ZnMnCr3B5 (Cmcm) by r²SCAN -> bulk modulus 196 GPa
copper disulfide (Pa-3) by GGA-PBE -> bulk modulus 77 GPa [experiment: bulk modulus 98.8 GPa (powder, X-ray diffraction to 7 GPa)]